Computed values

MgO (Fm3̄m, #225) (at a pressure of 6 GPa) was studied in PET-OMAD-S (machine-learned potential), where its cell volume per atom equals 9 Å^3/atom. Experimentally, MgO (Fm-3m) at ambient pressure has a volume of 9.34 Å³/atom (diffraction).
Within r2SCAN, NbMo₃N₄ (P6̄m2, #187) ((101̄0)-plane biaxial strain: +2%) is found to have a cell volume per atom of 11 Å^3/atom.
RuBr₃ (P6₃/mcm, #193) was studied in LDA, where its cell volume per atom equals 23 Å^3/atom. Measurements on it find a volume of 26.69 Å³/atom (293 K, diffraction).
Hg2Cd2O3S (P4/mmm) was studied in MACE-MPA-0 (machine-learned potential), where its cell volume per atom equals 16 Å^3/atom.
CaMnF4 (I4/mcm) was studied in CHGNet 0.3.0 (machine-learned potential), where its cell volume per atom equals 14 Å^3/atom.
SnTe (P6₃/mmc, #194) (starting from the NiAs-type structure) was studied in LDA, where its cell volume per atom equals 30 Å^3/atom. In experiments on SnTe (Fm-3m), the volume is 31.11 Å³/atom (diffraction).
Within PBE, Pb₂TiSnO₆ (I4/m, #87) (at a pressure of 8 GPa) is found to have a cell volume per atom of 13 Å^3/atom.
Zn₂SiO₄-II ((001)-plane biaxial strain: -1.5%) was studied in PET-OMat-S (machine-learned potential), where its cell volume per atom equals 12 Å^3/atom. In the lab, unstrained Zn2SiO4 (R-3) shows a volume of 12.42 Å³/atom (diffraction).